First-principles data

compound; symmetry; case; theory; remark; mean atomic volume [Å3/atom]; measured
w-aluminium nitride; -; ε_[11-20] = +2.4%, uniaxial; GGA-PBE; -; 10.8; unstrained AlN (P63mc): volume 10.43 Å³/atom (diffraction)
FeNbO4 (ferric niobate); Cmmm; -; GGA-PBEsol; not the ground state; 11.0; FeNbO4 (P2/c): volume 10.82 Å³/atom (diffraction)
SnSi5; P21/m; +1% biaxial strain in the (001) plane; r2SCAN+rVV10; -; 22.5; -
anatase titanium(IV) oxide; -; ε_[110] = +2%, uniaxial; SCAN; -; 11.4; unstrained TiO2 (I41/amd): volume 12.01 Å³/atom (diffraction)
zinc-blende stannous sulfide; -; -; GGA-PBE; -; 34.6; SnS (Pnma): volume 24.31 Å³/atom (diffraction)
WC-type NbN; P-6m2; -; AM05; -; 10.7; volume 10.44 Å³/atom (diffraction)
ordered Hf0.5Zr0.5SSe; P-3m1; ε_[1-100] = +2%, uniaxial; MACE-MPA-0+D3(BJ) (machine-learned potential); -; 23.8; -
AuInSeTe; R3m; -; BLYP; -; 35.0; -
Nb2CN; R-3m; -; DFT-LDA; -; 10.6; -
K2TaNbO6; P4/mmm; at 10 GPa; GGA-PBE; -; 12.4; -
face-centered cubic elemental rhodium; -; -; DFT-LDA; -; 13.3; volume 13.75 Å³/atom (diffraction)
BPO4; P3221; at 15 GPa; GGA-PBE; -; 8.7; BPO4 (P3121) at ambient pressure: volume 9.48 Å³/atom (diffraction)
LiLaW2Se8; I-4; -; PET-MAD-S 1.6 (machine-learned potential); -; 27.1; -
ordered CsInBr1.5Cl1.5; Fmm2; -; SevenNet-0 (machine-learned potential); -; 37.6; -
beta-GaS; P63/mmc; -; PBE+D3(BJ); -; 21.5; volume 21.57 Å³/atom (diffraction)
InAl5Sb6; P31m; (10-10) plane strained biaxially by -2.4%; MACE-MPA-0+D3(BJ) (machine-learned potential); -; 29.1; -
Cu2Co3Ni3; P4mm; -; EAM (force field); -; 11.2; -
ZnAl2CGe; P3m1; -; PET-OMAD-S (machine-learned potential); -; 16.0; -
Ba2TiSnO6; P4/mmm; -0.75% biaxial strain in the (001) plane; GGA-PBEsol; -; 13.1; -
CaGa2Se4 (calcium selenogallate); I-4; -; PET-OMAD-S (machine-learned potential); -; 25.4; CaGa2Se4 (Fddd): volume 25.00 Å³/atom (diffraction)
BaCd4La; F-43m; -; GGA-PBEsol; -; 26.4; -
rock-salt InN; Fm-3m; +1.6% biaxial strain in the (001) plane; MACE-MPA-0 (machine-learned potential); -; 13.2; unstrained InN (P63mc): volume 15.39 Å³/atom (diffraction)
W3Nb; Cmmm; -; r²SCAN; -; 16.4; -
cubic perovskite potassium trifluoronickelate; -; (001) plane strained biaxially by +1.6%; GGA-PBEsol; doubtful; 12.6; -